Relaxed structures from a DFT study of interstitial N in NbO2 (I41/a)

They can include metastable forms and reference structures, such as a clean host or a free molecule. Learned potentials proposed many of the starting structures, and made any amorphous part.

A periodic cell (NNb32O64, atomic moments summing to 0.9 μB), relaxed in r2SCAN with forces of up to 0.19 eV/Å left:
97
Lattice="-6.8629 -6.8629 -2.9952 -6.8629 6.8629 -2.9952 0 0 -11.981" pbc="T T T"
Nb -11.608 -1.971 -16.421
O -11.933 0.111 -16.444
O -7.005 -5.124 -14.972
Nb -8.51 -1.973 -15.011
O -10.085 1.627 -14.864
O -7.044 1.588 -14.895
O -10.569 -1.603 -14.764
O -6.452 5.126 -14.783
O -6.416 -1.643 -14.726
Nb -8.546 -5.101 -13.651
Nb -8.553 1.878 -13.584
O -8.48 -0.369 -13.491
O -12.076 0.344 -13.458
O -5.289 3.026 -13.494
O -8.492 3.783 -13.488
O -5.064 -3.643 -13.445
Nb -4.771 -1.606 -13.432
O -5.025 0.318 -13.449
O -8.493 -3.086 -13.272
Nb -12.01 -1.578 -13.266
Nb -1.614 -1.609 -12.162
Nb -5.255 -5.195 -12.133
O -7.207 -5.142 -11.952
O -10.448 -1.709 -11.955
O -6.408 -1.693 -11.978
Nb -8.346 -1.542 -11.985
O -9.936 1.641 -12.006
O -7.219 1.592 -11.957
O -6.397 5.141 -12.042
O -3.231 1.764 -11.946
Nb -8.343 5.245 -11.882
O -3.656 -1.727 -11.83
Nb -11.879 1.704 -11.8
Nb -5.26 1.687 -11.839
O -8.566 3.636 -10.689
O -5.164 3.252 -10.564
O -5.111 -3.809 -10.503
O -8.561 -3.026 -10.451
O -1.642 -0.235 -10.484
O -12.036 0.151 -10.45
O -5.107 0.176 -10.508
O -8.601 -0.307 -10.442
Nb -8.566 -4.978 -10.322
Nb -5.11 -1.888 -10.274
Nb -8.58 1.72 -10.277
Nb -4.993 1.728 -9.148
O -7.038 -5.118 -9.027
O -10.726 -1.718 -8.952
O -6.685 -1.676 -8.99
O -3.532 -1.704 -9.032
O -3.051 1.766 -8.986
O -10.12 1.633 -8.905
O -7.015 1.7 -8.922
O -6.745 5.035 -8.949
Nb -8.796 -1.662 -8.764
Nb -5.114 -1.554 -7.68
Nb -5.166 4.956 -7.683
Nb -8.57 1.868 -7.615
O -8.55 -3.233 -7.512
O -12.111 0.312 -7.501
O -5.005 0.378 -7.494
O -5.157 -3.601 -7.432
O -8.598 -0.194 -7.367
O -1.717 -0.199 -7.437
O -5.143 3.039 -7.444
O -8.649 3.798 -7.381
O -10.755 -1.598 -6.196
O -6.547 -1.462 -6.205
O -6.609 5.175 -6.164
Nb -5.26 -5.174 -6.148
Nb -8.632 -1.781 -6.05
Nb -1.929 -1.805 -6.118
O -7.226 -5.154 -5.986
O -9.914 1.664 -5.971
O -7.213 1.698 -5.987
O -3.228 1.774 -6.009
O -3.868 -1.807 -5.937
Nb -11.863 1.65 -5.814
Nb -5.269 1.656 -5.815
O -1.782 -0.366 -4.578
Nb -1.701 1.556 -4.601
O -4.994 -3.84 -4.476
O -9.72 -2.915 -4.535
N -7.466 -2.898 -4.545
Nb -5.585 -1.997 -4.532
O -5.196 0.099 -4.485
O -5.216 3.224 -4.483
O -8.575 3.59 -4.479
Nb -5.538 5.265 -4.517
Nb -8.557 -4.722 -4.376
O -8.606 -0.405 -4.427
Nb -8.573 1.615 -4.316
Nb -5.021 1.65 -3.167
O -3.809 -1.731 -3.108
O -3.063 1.743 -2.984
Nb -1.731 -1.635 -2.762
O -1.709 0.018 -1.446

A periodic cell (NNb32O64, charge -3), relaxed in r2SCAN with forces of up to 0.18 eV/Å left:
97
Lattice="-6.8629 -6.8629 -2.9952 -6.8629 6.8629 -2.9952 0 0 -11.981" pbc="T T T"
Nb -11.984 -1.418 -16.661
O -11.919 0.501 -16.602
O -10.13 1.633 -15.107
Nb -8.76 -2.145 -14.966
O -10.75 -1.879 -15.01
O -7.102 1.618 -14.961
O -6.973 -4.988 -14.942
O -6.811 -1.869 -14.945
Nb -8.636 1.422 -13.687
Nb -5.208 -1.663 -13.604
O -8.768 -0.494 -13.605
O -8.548 3.613 -13.558
O -12.004 0.126 -13.478
O -5.184 0.353 -13.494
O -5.24 3.213 -13.541
O -5.104 -3.706 -13.269
O -8.704 -3.2 -13.273
O -10.696 -1.789 -12.209
O -7.272 1.269 -12.175
Nb -1.895 -1.76 -12.075
Nb -11.816 1.663 -12.12
O -6.466 5.602 -12.147
O -7.19 -5.212 -12.031
O -6.649 -1.687 -11.969
O -3.344 1.739 -12.044
O -9.861 1.802 -11.973
Nb -5.453 2 -12.003
Nb -8.344 4.817 -12.007
O -3.817 -1.687 -11.931
Nb -5.279 -5.153 -11.769
Nb -8.649 -1.727 -11.768
N -6.902 3.456 -11.229
O -5.185 0.384 -10.722
Nb -1.757 1.642 -10.675
O -5.186 -3.635 -10.459
O -8.537 -3.308 -10.452
Nb -11.783 -1.913 -10.533
O -1.714 -0.38 -10.474
O -8.641 -0.086 -10.49
O -11.864 0.194 -10.503
Nb -8.375 1.989 -10.457
Nb -5.443 4.859 -10.535
Nb -5.177 -1.562 -10.294
O -4.774 2.932 -10.307
O -8.976 3.922 -10.238
Nb -8.723 -1.673 -9.194
O -3.538 -1.79 -9.013
Nb -4.953 1.342 -8.978
O -10.024 1.788 -9.022
O -6.733 -1.675 -8.926
O -3.045 1.472 -8.853
O -6.973 1.666 -8.912
O -6.557 5.162 -8.914
O -6.934 -5.199 -8.839
O -10.69 -1.727 -8.832
Nb -5.102 -1.593 -7.694
Nb -8.555 1.91 -7.683
O -1.571 -0.445 -7.648
O -5.107 -3.676 -7.536
O -8.581 -3.168 -7.547
O -8.592 -0.182 -7.522
O -11.987 0.504 -7.498
O -5.07 3.038 -7.517
O -8.53 3.856 -7.502
Nb -12.072 -1.449 -7.338
O -5.166 0.338 -7.252
Nb -1.646 1.551 -7.273
Nb -5.211 -5.162 -6.257
Nb -8.426 -1.684 -6.28
O -7.136 -5.108 -5.972
O -6.53 -1.729 -5.956
O -10.486 -1.623 -6.03
O -7.214 1.746 -6.028
O -3.287 1.742 -6.012
O -9.915 1.812 -6.04
O -6.455 5.152 -6.028
O -3.755 -1.478 -5.871
Nb -1.855 -1.366 -5.91
Nb -5.251 1.774 -5.717
Nb -8.427 5.106 -5.708
O -5.061 -3.746 -4.733
O -8.671 -3.068 -4.74
Nb -1.7 1.614 -4.656
O -8.611 -0.482 -4.516
O -5.26 0.228 -4.402
Nb -8.581 1.471 -4.417
O -5.211 3.341 -4.395
O -8.533 3.533 -4.398
Nb -8.589 -5.043 -4.292
Nb -5.159 -1.787 -4.25
O -1.637 -0.326 -4.22
Nb -5 1.771 -3.077
Nb -5.024 -4.714 -3.002
O -3.55 -1.722 -2.979
O -3.079 1.708 -2.98
O -6.68 5.211 -2.916
O -1.626 -0.201 -1.415

A periodic cell (NNb64O128, charge -3), relaxed in r2SCAN with forces of up to 0.15 eV/Å left:
193
Lattice="6.8629 6.8629 8.9857 -6.8629 6.8629 8.9857 0 -13.7257 5.9905" pbc="T T T"
Nb 1.588 1.718 2.865
O 0.349 -1.699 2.959
O -0.315 1.696 2.971
O -0.352 -5.141 3.05
O 1.628 -3.613 4.472
O -1.707 -0.176 4.506
O 1.773 0.341 4.45
O 1.799 3.065 4.457
O -1.727 -3.299 4.558
Nb 1.635 -1.588 4.65
Nb -1.668 1.854 4.655
O 0.164 -8.576 5.945
Nb 1.864 -5.151 5.853
Nb -1.913 -1.709 5.895
O 3.999 2.87 5.928
O -0.115 -12.062 5.976
O -3.213 1.742 5.999
O -0.056 1.712 5.993
O -0.174 -5.16 6.052
O 0.126 -1.707 6.069
Nb 2.157 1.705 6.138
Nb 1.708 -8.448 7.316
Nb -1.724 -4.998 7.349
Nb 1.681 -1.842 7.346
Nb -1.598 1.629 7.313
Nb 1.666 5.282 7.304
O -1.698 -10.146 7.492
O -1.72 -7.036 7.515
O 1.732 -6.512 7.521
O 1.7 -3.802 7.518
O -1.738 -3.058 7.537
O -1.739 -0.302 7.512
O 1.77 0.14 7.537
O 1.775 3.311 7.514
O -1.73 3.658 7.467
Nb -5.169 5.301 7.634
O 5.258 3.85 7.682
Nb -1.559 5.239 8.696
Nb -1.604 -8.584 8.799
Nb 1.747 1.728 8.771
O -3.653 -1.68 8.867
Nb -4.994 1.759 8.852
O 3.102 5.231 8.945
O 0.348 -8.578 8.997
O -3.109 -5.129 8.951
O -0.368 -5.137 8.97
O 3.606 -5.125 8.951
O 0.322 -1.696 8.972
O 3.074 -1.749 8.994
O -3.107 1.765 8.971
O -0.241 1.773 8.953
O -3.596 5.193 8.987
O 0.359 5.168 8.996
Nb 5.005 5.508 8.987
Nb 1.567 -5.136 9.165
Nb -1.622 -1.656 9.151
O 3.777 1.72 9.201
O -1.732 3.855 10.234
Nb -5.137 -1.57 10.303
Nb -5.133 5.036 10.3
O -1.705 -9.948 10.435
O -1.723 -7.175 10.422
O 1.698 -3.588 10.44
O -1.757 -3.212 10.428
O 1.753 0.362 10.446
O 1.816 3.072 10.42
O 1.686 -6.671 10.464
O -1.723 -0.097 10.459
O -5.249 0.372 10.468
Nb 5.319 1.922 10.472
O -5.251 3.091 10.501
O 5.162 3.847 10.483
O -1.667 6.515 10.484
O 1.699 6.995 10.455
Nb 1.706 -8.711 10.608
Nb -1.757 -5.241 10.619
O 5.186 -3.329 10.601
Nb 1.687 -1.564 10.648
O 5.175 -0.206 10.607
Nb -1.64 1.921 10.643
Nb 1.746 5.012 10.644
O -5.05 7.053 10.561
O 5.116 6.489 10.707
Nb -5.338 -5.147 11.804
Nb -1.875 -1.623 11.807
O -3.283 1.769 11.844
Nb 1.75 8.583 11.819
O -3.82 -8.581 11.939
O 0.147 -8.584 11.867
Nb 1.846 -5.135 11.861
Nb 5.306 -1.813 11.941
O -0.085 1.805 11.946
O 0.188 4.977 11.932
O -3.091 8.602 11.93
O 3.217 -8.431 11.966
O 3.764 -5.185 11.968
O -3.302 -5.106 11.973
O -0.211 -5.051 11.96
O -3.811 -1.675 11.989
O 0.143 -1.701 12.033
O 3.251 -1.725 11.986
O 3.846 1.744 11.99
Nb -1.856 4.818 11.964
O -3.78 5.067 11.996
O 3.262 5.112 11.978
O 3.715 8.584 11.988
Nb -1.885 -8.539 12.063
Nb 1.887 1.734 12.12
Nb -5.181 1.709 12.164
O -0.263 8.52 12.203
Nb 5.281 5.113 12.256
O 5.136 -7.271 13.229
O -1.533 6.435 13.235
Nb -1.762 -4.905 13.252
Nb 1.712 -1.856 13.299
Nb -1.708 1.878 13.274
Nb 1.674 5.288 13.319
O -1.769 -6.955 13.381
O -5.097 -6.492 13.446
O -1.742 -0.173 13.398
Nb -1.852 8.545 13.449
O 1.63 -6.487 13.481
O -5.131 -3.801 13.455
O 1.678 -3.781 13.515
O 5.133 -3.193 13.544
O -1.768 -2.976 13.47
O 5.137 -0.386 13.482
O -5.163 0.17 13.465
O 1.727 0.189 13.502
O 1.781 3.271 13.544
O 1.73 7.216 13.525
O 1.685 9.938 13.514
Nb -5.147 -1.868 13.648
Nb 5.128 -5.262 13.678
Nb 5.138 1.537 13.696
O -1.734 3.89 13.711
O -0.412 -5.152 14.81
Nb 1.558 1.718 14.805
O 3.071 -1.697 14.932
O -3.68 5.032 14.948
N -2.821 7.472 14.947
O 3.524 -5.156 14.962
O -3.036 -5.134 15.003
O -3.605 -1.687 14.952
Nb -1.552 -1.573 15.028
O 0.379 -1.643 14.954
O 3.597 1.709 15.04
O -3.082 1.808 14.978
O -0.37 1.817 14.97
O 3.022 5.19 15.016
O 0.264 5.274 14.977
Nb -1.759 5.61 15.043
O -0.384 8.641 15.039
Nb -4.989 -5.137 15.128
Nb 4.994 -1.758 15.137
Nb 1.608 8.582 15.14
Nb 1.556 -5.144 15.183
Nb 5.114 -5.302 16.277
O 1.662 -3.549 16.439
O -1.637 -3.198 16.371
O -1.716 -0.059 16.374
O 1.722 0.375 16.447
O 1.676 10.141 16.426
Nb -1.478 -5.291 16.515
O 1.715 3.08 16.454
O -1.754 3.94 16.452
O 1.645 7.078 16.503
Nb -1.977 8.619 16.48
O -5.103 -3.597 16.553
Nb 1.753 -1.573 16.632
Nb -1.731 2.003 16.618
Nb 1.613 5.007 16.597
O -1.565 6.579 16.784
Nb -1.843 -1.657 17.674
O 0.182 -1.578 17.945
O -0.181 1.758 17.881
O -3.763 -1.68 17.979
O 0.155 5.027 17.999
O -0.335 8.639 17.955
O 0.18 12.168 18.005
O 3.246 -1.713 18.074
Nb 1.823 1.716 18.133
Nb -1.874 5.144 18.274
O -1.525 -3.077 19.209
Nb 1.652 -1.86 19.311
Nb -1.71 1.519 19.298
O -1.71 -0.418 19.468
O 1.702 0.171 19.506
O 1.698 3.274 19.507
Nb -1.695 -2.081 20.904
O 0.272 -1.755 20.977
O -0.384 1.657 21.004
O 0.382 5.155 20.974

A periodic cell (NNb64O128, charge -1), relaxed in r2SCAN with forces of up to 0.14 eV/Å left:
193
Lattice="6.8629 6.8629 8.9857 -6.8629 6.8629 8.9857 0 -13.7257 5.9905" pbc="T T T"
O -0.344 1.486 2.797
O -0.363 -5.178 2.985
O 0.363 -1.667 2.979
Nb 1.757 1.782 2.954
O -1.681 -3.237 4.423
O 0.576 2.901 4.434
O -1.689 -0.133 4.492
Nb -1.35 1.95 4.451
N 2.841 2.832 4.457
O 1.627 0.377 4.553
Nb 1.697 -1.583 4.683
O -3.08 1.743 5.734
Nb 1.848 -5.152 5.8
Nb -1.857 -1.684 5.815
O 0.183 -8.615 5.924
O -0.141 -11.994 5.963
Nb 1.682 1.97 5.981
O -0.155 -5.132 6.06
O 0.168 -1.69 6.081
O 3.718 1.503 6.23
O -0.445 1.616 6.162
Nb 1.722 -8.463 7.328
Nb -1.703 -4.963 7.343
Nb 1.758 5.084 7.26
Nb 1.723 -1.884 7.36
O 1.659 0.32 7.448
O -1.709 -10.151 7.532
O -1.721 -7.027 7.501
O 1.706 -6.54 7.466
O 1.721 -3.787 7.508
O -1.698 -3.038 7.511
O -1.816 -0.323 7.495
Nb -2.127 1.596 7.468
O -1.8 3.606 7.455
O 5.134 3.576 7.46
O 1.621 -10.486 7.591
O 1.693 3.083 7.698
Nb -5.165 5.284 7.656
Nb -1.551 -8.568 8.802
Nb -5.043 1.71 8.766
Nb -1.56 5.118 8.798
Nb 5.026 5.14 8.793
O 3.59 -5.174 8.922
O -3.597 -1.731 8.945
O 0.371 -8.554 9.018
O -0.338 -5.178 8.95
O -3.064 -5.121 8.969
O 3.073 -1.686 8.985
O 0.377 -1.649 8.972
Nb 1.475 1.52 8.952
O -0.441 1.705 8.978
O 3.589 1.688 9.036
O 0.367 5.094 8.959
O 3.088 5.111 8.991
O -3.606 5.18 9.018
Nb -1.572 -1.669 9.144
Nb 1.59 -5.276 9.18
O -3.1 1.712 9.185
Nb -5.138 -1.581 10.313
Nb -5.135 5.035 10.342
O -1.709 -7.193 10.422
O 1.715 -3.683 10.419
O -1.669 -3.242 10.406
Nb 5.131 1.889 10.354
O -1.633 6.463 10.445
O -1.853 -9.901 10.464
O 1.739 -6.816 10.531
O -1.691 -0.155 10.479
O 5.157 -0.186 10.499
O -5.129 0.34 10.499
O 1.696 0.286 10.524
O 1.69 2.977 10.486
O -5.13 3.097 10.496
O -1.742 3.797 10.451
O 5.168 3.809 10.499
O 5.033 6.505 10.472
O 1.672 6.978 10.507
Nb 1.741 -9.004 10.631
Nb -1.692 -5.262 10.629
O -5.133 -3.599 10.568
O 5.156 -3.271 10.578
Nb 1.722 4.917 10.601
O -5.067 7.094 10.575
Nb 1.726 -1.722 10.673
Nb -1.705 1.887 10.74
Nb 1.888 -5.271 11.847
Nb -5.26 -5.165 11.828
Nb -1.839 -1.717 11.823
Nb 5.318 -1.698 11.828
O -2.98 8.393 11.778
O 3.326 -8.646 11.892
O 0.174 5.061 11.917
O 3.254 5.091 11.917
Nb 1.919 8.546 11.855
O 0.14 -8.668 11.997
O -3.802 -8.537 11.999
O -3.233 -5.146 11.989
O -0.141 -5.121 11.984
O 3.815 -5.147 11.973
O -3.755 -1.719 12
O 3.267 -1.713 12.035
O -3.248 1.72 12.011
O -0.14 1.7 12
O 3.794 1.687 11.982
O -3.782 5.164 12.005
O -0.287 8.577 11.958
O 3.834 8.58 11.993
Nb -1.837 -8.522 12.084
O 0.187 -1.733 12.058
Nb -5.298 1.72 12.109
Nb 5.292 5.199 12.134
Nb 1.873 1.669 12.211
Nb -1.848 5.163 12.151
Nb -1.688 -5.018 13.271
Nb 1.736 -1.942 13.342
Nb 1.717 5.246 13.285
O 5.164 -7.037 13.423
O 1.727 -6.638 13.444
O -5.129 0.171 13.423
Nb -1.703 1.587 13.373
O -5.183 3.275 13.426
O -5.111 -6.475 13.504
O 1.728 -3.86 13.508
O -5.097 -3.813 13.455
O -1.702 -3.086 13.503
O 5.166 -3.063 13.454
O -1.713 -0.348 13.499
O 5.159 -0.332 13.484
O 1.739 0.129 13.549
O -1.745 6.738 13.453
O 1.695 7.181 13.481
O 1.688 9.921 13.456
O -1.696 -7.028 13.558
Nb 5.221 -4.993 13.565
Nb -5.121 -1.873 13.644
O 1.736 3.228 13.557
O -1.74 3.634 13.559
Nb -2.083 8.82 13.599
Nb 5.166 1.602 13.658
O 3.636 -5.161 14.786
Nb -1.554 5.203 14.819
O -0.278 -5.163 14.921
Nb 1.586 1.676 14.858
O -3.019 -5.107 15
O 3.104 -1.768 14.957
O -3.587 -1.74 14.953
O 0.386 -1.742 14.962
O -3.096 1.723 15.009
O -0.352 1.723 15.013
O 3.629 1.72 15.021
O 0.364 5.113 14.961
O 3.082 5.13 14.969
O -3.622 5.225 15.021
O -0.409 8.614 14.985
Nb 1.722 -5.244 15.142
Nb -1.548 -1.725 15.141
Nb 5.033 -1.721 15.145
Nb 1.704 8.576 15.13
Nb -4.944 -5.146 15.159
Nb 5.136 -5.31 16.235
O 1.706 -3.658 16.426
O -1.697 -0.162 16.402
O 1.741 3.052 16.444
O -1.758 3.81 16.426
O 1.654 6.977 16.395
O 1.681 10.172 16.419
Nb -1.478 -5.331 16.496
O -1.687 -3.256 16.48
O 1.754 0.326 16.485
O -1.654 6.465 16.514
Nb 1.746 -1.617 16.645
Nb -1.715 1.877 16.634
Nb 1.718 5.009 16.631
Nb -1.708 8.403 16.706
Nb -1.832 -1.691 17.804
O -0.154 1.744 17.92
O 0.17 5.056 17.945
O -3.765 -1.715 17.958
O 3.268 -1.7 18.015
O 0.212 -1.644 18.002
O -0.166 8.573 18.038
Nb 1.869 1.741 18.137
Nb -1.841 5.119 18.145
O 0.163 12.076 18.078
Nb 1.732 -1.871 19.326
Nb -1.712 1.576 19.274
O -1.529 -3.067 19.402
O -1.691 -0.341 19.486
O 1.748 0.191 19.469
O 0.389 -1.662 20.936
O -0.335 1.683 20.941
O 0.381 5.16 20.998
Nb -1.563 -1.73 21.122

A periodic cell (NNb64O128, charge +1), relaxed in r2SCAN:
193
Lattice="6.8629 6.8629 8.9857 -6.8629 6.8629 8.9857 0 -13.7257 5.9905" pbc="T T T"
O -0.349 1.496 2.8
O -0.373 -5.183 2.98
O 0.356 -1.663 2.984
Nb 1.756 1.765 2.951
O -1.677 -3.239 4.424
O 0.581 2.919 4.445
O -1.71 -0.14 4.491
Nb -1.369 1.933 4.456
N 2.852 2.878 4.497
O 1.62 0.375 4.553
Nb 1.694 -1.608 4.695
O -3.082 1.748 5.739
Nb 1.838 -5.157 5.795
Nb -1.863 -1.689 5.815
O 0.175 -8.639 5.914
Nb 1.689 1.943 5.95
O -0.16 -12.011 5.962
O -0.161 -5.138 6.071
O 0.167 -1.661 6.088
O -0.442 1.594 6.14
O 3.711 1.462 6.205
Nb 1.713 -8.464 7.305
Nb -1.709 -4.966 7.349
Nb 1.714 5.083 7.33
Nb 1.712 -1.906 7.374
O -1.749 3.606 7.439
O 5.063 3.586 7.409
O -1.722 -10.154 7.539
O -1.72 -7.037 7.504
O 1.706 -6.552 7.465
O 1.71 -3.794 7.512
O -1.695 -3.039 7.511
O -1.818 -0.323 7.495
O 1.651 0.362 7.47
Nb -2.112 1.587 7.471
O 1.652 -10.494 7.577
O 1.662 3.026 7.634
Nb -5.163 5.279 7.678
Nb -1.575 -8.573 8.81
Nb -5.052 1.717 8.761
Nb -1.586 5.117 8.814
Nb 5.022 5.121 8.787
O 3.58 -5.173 8.916
O -3.604 -1.733 8.937
O 0.373 -8.599 9.005
O -0.343 -5.191 8.952
O -3.072 -5.134 8.975
O 3.062 -1.685 8.993
O 0.372 -1.636 8.979
Nb 1.471 1.474 9.018
O -0.443 1.698 8.979
O 3.577 1.701 9.032
O 0.364 5.037 8.955
O 3.059 5.059 8.959
O -3.607 5.152 9.038
Nb -1.586 -1.675 9.149
Nb 1.583 -5.304 9.182
O -3.105 1.727 9.176
Nb -5.146 -1.587 10.307
O -1.694 -7.201 10.431
O 1.709 -3.715 10.429
O -1.669 -3.25 10.407
Nb 5.12 1.891 10.357
Nb -5.149 5.016 10.357
O -1.636 6.468 10.446
O -1.832 -9.9 10.489
Nb 1.744 -9.068 10.525
O 1.74 -6.845 10.511
O -1.7 -0.158 10.479
O 5.149 -0.184 10.496
O -5.146 0.338 10.482
O 1.689 0.267 10.546
O 1.685 2.983 10.456
O -5.135 3.087 10.501
O -1.745 3.794 10.461
O 5.143 3.814 10.501
O 5.016 6.495 10.455
O 1.661 6.972 10.491
Nb -1.698 -5.27 10.633
O -5.144 -3.606 10.573
O 5.137 -3.269 10.589
Nb 1.712 4.932 10.636
O -5.081 7.08 10.582
Nb 1.715 -1.775 10.676
Nb -1.711 1.883 10.74
Nb -5.268 -5.168 11.836
Nb -1.844 -1.719 11.821
Nb 5.302 -1.692 11.832
O -2.993 8.395 11.813
Nb 1.87 -5.31 11.852
O 0.165 5.051 11.933
O 3.244 5.089 11.944
Nb 1.908 8.54 11.864
O -3.775 -8.503 11.998
O 0.237 -8.548 11.974
O 3.194 -8.534 11.988
O -3.239 -5.165 11.998
O 3.796 -5.162 11.978
O -0.151 -5.132 11.993
O -3.765 -1.722 11.993
O 3.248 -1.704 12.038
O -3.256 1.711 12.008
O -0.147 1.707 12.002
O 3.785 1.691 11.985
O -3.793 5.17 12.005
O -0.309 8.591 11.973
O 3.822 8.578 12.002
Nb -1.842 -8.536 12.098
O 0.185 -1.726 12.063
Nb -5.305 1.706 12.106
Nb 5.285 5.194 12.133
Nb 1.864 1.693 12.209
Nb -1.86 5.159 12.153
Nb -1.696 -5.017 13.28
Nb 1.702 5.243 13.305
O 5.124 -7.06 13.433
Nb 1.727 -1.947 13.352
O -5.145 0.164 13.424
Nb -1.711 1.591 13.376
O -5.194 3.272 13.409
O -1.73 6.733 13.447
O 1.69 -6.65 13.481
O -5.122 -6.488 13.505
O 1.719 -3.862 13.505
O -5.113 -3.824 13.467
O -1.706 -3.088 13.502
O 5.143 -3.068 13.454
O -1.726 -0.348 13.496
O 5.152 -0.335 13.491
O 1.73 0.144 13.538
O 1.681 7.183 13.488
O 1.685 9.927 13.467
O -1.672 -7.038 13.558
Nb 5.207 -4.994 13.555
Nb -5.133 -1.881 13.622
O 1.726 3.227 13.589
O -1.758 3.637 13.565
Nb -2.047 8.804 13.624
Nb 5.163 1.602 13.663
O 3.629 -5.175 14.777
Nb -1.571 5.204 14.827
O -0.289 -5.154 14.941
O -3.604 -1.756 14.935
Nb 1.58 1.672 14.866
O -3.033 -5.129 15.003
O 3.092 -1.768 14.968
O 0.38 -1.74 14.974
O -3.109 1.724 15.009
O -0.358 1.72 15.017
O 3.625 1.714 15.026
O 0.348 5.115 14.976
O 3.077 5.135 14.978
O -3.637 5.258 15.041
O -0.417 8.63 14.972
Nb 1.717 -5.233 15.149
Nb -1.557 -1.72 15.126
Nb 5.023 -1.723 15.147
Nb 1.715 8.571 15.135
Nb -4.96 -5.167 15.168
Nb 5.118 -5.315 16.236
O 1.697 -3.656 16.442
O -1.722 -0.161 16.393
O -1.778 3.814 16.428
O 1.64 6.979 16.41
O 1.702 10.181 16.389
Nb -1.496 -5.324 16.504
O -1.72 -3.25 16.473
O 1.746 0.319 16.489
O 1.736 3.043 16.456
O -1.654 6.477 16.523
Nb 1.737 -1.617 16.649
Nb -1.725 1.884 16.63
Nb 1.707 5.001 16.629
Nb -1.728 8.409 16.706
Nb -1.825 -1.682 17.787
O -0.165 1.731 17.924
O 0.16 5.044 17.946
O -3.777 -1.732 17.959
O 0.197 -1.661 18.014
O 3.261 -1.718 18.029
O -0.179 8.633 18.026
Nb 1.859 1.733 18.143
Nb -1.848 5.12 18.147
O 0.148 12.039 18.066
Nb 1.722 -1.864 19.334
Nb -1.729 1.59 19.272
O -1.567 -3.044 19.409
O -1.742 -0.341 19.479
O 1.728 0.184 19.486
O -0.351 1.66 20.944
O 0.356 -1.652 20.967
O 0.367 5.156 20.988
Nb -1.575 -1.72 21.082
